DFT results

Zr6CO (No. 149) / DFT-PBEsol / calculated E_g 0.00 eV
ZrSiO4 (I41/amd), (110) surface, 9.4 Å film / HSE06@PBE / calculated E_g 6.40 eV; vs expt.: bulk ZrSiO4 (I41/amd): band gap 7.1 eV (estimate from synchrotron-excited luminescence spectra)
Al2SeS (P63mc), sheet, 1 layer / r²SCAN+D4 / calculated E_g 2.39 eV
corundum-type In2O3(0001) slab (No. 167), 4.9 Å thick film / HSE06@PBE / calculated E_g 2.54 eV; vs expt.: bulk In2O3 (corundum (α), R-3c): optical gap 3.7 eV
SnPt2S2Se4 (No. 5) / DFT (LDA) / calculated E_g 0.67 eV
TiSi (Cmmm), (010) surface, 10.5 Å film / DFT (r2SCAN) / calculated E_g 0.00 eV; vs expt.: bulk TiSi (Pnma): band gap 0 eV (metallic, no gap)
rutile HfO2 (No. 136) / HSE06@PBE / calculated E_g 5.91 eV; vs expt.: HfO2 (phase not stated): band gap 5.8 eV (approximate)
zinc-blende Si0.5Ge0.5(110) slab (No. 216), slab thickness 7.9 Å, H-passivated / PBE0@PBE / calculated E_g 2.61 eV; vs expt.: Si0.5Ge0.5 (alloy, amorphous): optical gap 1.43 eV (film, hydrogenated a-Si,Ge:H, about 50 at.% Ge, magnetron sputtered, Tauc plot)
CsCaBr3(10-10) slab (No. 194), 6.7 Å thick film / DFT (r2SCAN) / calculated E_g 5.06 eV
Cd2AsPSe6 (No. 146), 2D slab, layer count 2 / rVV10 / calculated E_g 0.83 eV
ordered Hf0.25Zr0.75S0.5SeTe0.5, 2D slab / optB88-vdW / calculated E_g 0.17 eV
ordered Mg0.5Hg0.5I2 (No. 11) / HSE06@PBE / calculated E_g 2.53 eV